monoclinic PbCd₂SSe₂ (Cm) (on the lattice of HgCd2SSe2) was studied in optB86b-vdW, where its electron band mass equals 0.53 m_e.
Within r²SCAN, Mn4Co5 (I4/mmm) (+3.6% uniaxial strain along [100]) is found to have a density of states N(E) averaged over approximately E_F ± 0.2 eV of 0.403 states/eV per atom, a spin polarization near the Fermi level of -22.95 %, a maximum atom-resolved spin moment of 3.540 Bohr magnetons, an energy difference ΔE with respect to the unstrained lattice of 6.129 meV per atom and an axial stress under uniaxial loading (tensile positive) of 4.345 GPa.
Within r²SCAN+D3(BJ), monoclinic C₄H₇BrINS₂ (Cc) is found to have a direction-averaged hole mass m_h (harmonic mean) of 2.232 m_e.
Within r²SCAN, rhombohedral TiCrC (R3m) is found to have a density of states N(E) averaged over approximately E_F ± 0.4 eV of 0.842 states/eV per atom.
When Li2ThN2 (P-3) is measured, the density is 6.95 g/cm³ (X-ray density). trigonal Li₂ThN₂ (P3̄m1) was studied in HSE, where its density equals 7.085 g cm⁻³, its ⟨d_NN⟩ equals 2.101 angstrom, its cell length a equals 3.673 angstrom, its cell length c equals 5.496 angstrom and its average nearest-neighbor distance at the 7-coordinate N site equals 2.343 angstrom.
Within r²SCAN, orthorhombic PbAl₂SnO₆ (Amm2) is found to have a formation enthalpy of -2.30 eV atom⁻¹.
Within HSE, SnPbCd2Br4I4 (P-1) (+2.25% biaxial strain in the (100) plane, other dimensions held) is found to have an electron band mass of 0.38 m_e.
cubic CoIrAl (F4̄3m) was studied in SOGGA, where its calculated band gap E_g equals 0.00 eV.
Within rev-vdW-DF2, HfPtVS6 (P-31c) is found to have a volume per atom of 19.6 Å³/atom.
Within GGA-PBEsol, Fe6CoMn2Ni3 (P4mm) (remark: doubtful) is found to have a volume per atom of 10.6 Å³/atom.
Within GGA-PBEsol, Ag2AlBO4 (I-4) (remark: doubtful) is found to have a direction-averaged hole mass m_h (harmonic mean) of 3.566 m_e.
tetragonal IrGa₄Al (I4/mcm) (-2.4% biaxial strain in the (001) plane) was studied in r²SCAN+rVV10 (remark: doubtful: the average over energy may be far from the value at the Fermi level itself, and can even change the other way), where its density of states N(E) averaged over approximately E_F ± 0.4 eV equals 0.358 states/eV per atom.
Within HSE06+D3(BJ), trigonal Ga₃AlSe₃S (P3m1) (at 4.5 GPa) is found to have a calculated band gap E_g of 1.43 eV.
rhombohedral SrCu₆F₈ (R3̄) was studied in GGA-PBEsol, where its electron band mass equals 1.09 m_e.
Experimentally, unstrained Sr2Ta2O7 (Cmc21) has a volume of 13.84 Å³/atom (diffraction). orthorhombic Sr₂Ta₂O₇ (Cmc2₁) (+3% biaxial strain in the (001) plane) was studied in SevenNet-l3i5 (machine-learned potential), where its volume per atom equals 15.0 Å³/atom.
monoclinic Ba₅SnS₆ (C2/m) was studied in r²SCAN (remark: doubtful), where its electron band mass equals 0.46 m_e.
rhombohedral Cr₂TiTa₂C₅ (R3m) was studied in GGA-PBEsol, where its spin polarization near the Fermi level equals 44.94 % and its maximum atom-resolved spin moment equals 1.578 Bohr magnetons.
orthorhombic Fe₅Co₆Ga (Cmmm) was studied in r²SCAN (remark: without LO-TO splitting), where its highest phonon wavenumber at q = 0 (without LO–TO splitting) equals 307 1/cm.
delafossite CuScO₂ (R3̄m) was studied in HSE, where its formation enthalpy equals -2.55 eV atom⁻¹.
Within r²SCAN, orthorhombic Ta₄W₃Ru (Pmmm) is found to have a volume per atom of 16.6 Å³/atom.
Within GGA-PBEsol, tetragonal Cs₂MnBr₄ (I4/mmm) (remark: not the ground state; without LO-TO splitting) is found to have a highest phonon wavenumber at q = 0 (without LO–TO splitting) of 161 1/cm.
orthorhombic Ag₃Al₅ (Pmmm) was studied in MACE-MPA-0 (machine-learned potential), where its formation enthalpy equals 0.01 eV atom⁻¹.
Within MACE-MPA-0 (machine-learned potential), tetragonal Sr₂HfNbO₆ (P4/mmm) is found to have a bulk elastic modulus of 162 GPa.
Within r²SCAN+rVV10, monoclinic C₂₄H₂₈N₂O₄ (C2/c) (at 3 GPa) is found to have an electron band mass of 1.29 m_e.
tetragonal ZnAl₂HfN₄ (I4̄2m) was studied in optPBE-vdW (remark: doubtful), where its direction-averaged hole mass m_h (harmonic mean) equals 2.209 m_e.
Within WC, tetragonal FeNi₆Zn (P4/mmm) (remark: doubtful: it includes the strain energy of another functional's geometry) is found to have a formation enthalpy of -0.12 eV atom⁻¹.
Within MGGAC, Se3Te2 (Cc) is found to have a direction-averaged hole mass m_h (harmonic mean) of 0.970 m_e.
Within GGA-PBEsol, tetragonal Ta₄Mo₃ (I4/mmm) (-2% uniaxial strain along [100]) is found to have a reflectance (589 nm) of 56.57 %, a refractive index n (λ = 589 nm) of 3.434, a k at 589 nm of 3.459, a refractive index n (λ = 193 nm) of 1.039 and a k at 193 nm of 3.211.
Within r²SCAN, orthorhombic Zr₃Ir₄Ge₄ (Immm) is found to have a density of states N(E) averaged over approximately E_F ± 0.4 eV of 0.455 states/eV per atom.
orthorhombic Y₂NiPdAs₂ (Pmc2₁) was studied in HSE, where its calculated band gap E_g equals 0.00 eV.
monoclinic PbSnBeSe₃ (P2₁/m) was studied in r²SCAN, where its electron band mass equals 0.34 m_e.
Within GGA-PBEsol, BaAlBO3F2 (P63/m) (at 12 GPa) (remark: doubtful: two programs disagree under PBEsol) is found to have a direction-averaged hole mass m_h (harmonic mean) of 3.223 m_e.